| compound | symmetry | case | method | calculated lowest direct bandgap [eV] | lab value |
|---|---|---|---|---|---|
| tetragonal ZnCdMg2S4 | P4mm | 3 GPa | PBE | 1.492 | - |
| tetragonal BST 50/50 | I4mm | +2% (100) biaxial strain, out-of-plane dimension fixed | PBEsol | 1.764 | BaSrTi2O6 (alloy, Pm-3m): smallest direct gap 3.96 eV (film, optical transmittance) |
| InAl2As3 | P3m1 | +2.4% uniaxial strain along [0001] | PBEsol | 0.578 | - |
| trigonal GeBi3SbTe7 | P3m1 | - | rVV10 | 0.318 | - |
| sulvanite-type copper niobium sulfide | - | - | HSE06 | 3.133 | - |
| trigonal AlB2P3 | P3m1 | -0.5% uniaxial strain parallel to [0001] | PW91 | 1.532 | - |
| monoclinic Si3Se2O4 | C2 | - | LDA | 2.464 | - |
| m-hafnium(IV) oxide | - | under biaxial strain of -1.5% in the (100) plane | PBE | 4.014 | unstrained HfO2 (monoclinic, P21/c): smallest direct gap 5.61 eV (powder, 300 K, diffuse reflectance) |
| monoclinic KH2PO3Te | Cm | - | GW (G0W0 from PBE) | 5.390 | - |
| CuAu-ordered Ga0.5Al0.5N | - | - | GW (G0W0 from PBE) | 4.312 | - |
| tetragonal ordered Hf0.5Ti0.5O2 | P-4m2 | 10 GPa | PBE | 2.442 | - |
| alpha-trisilicon tetranitride | P31c | +1% (11-20) biaxial strain, out-of-plane dimension fixed | GFN1-xTB (tight binding) | 4.724 | unstrained Si3N4 (P31c): optical gap 5.6 eV (powder, diffuse reflectance edge) |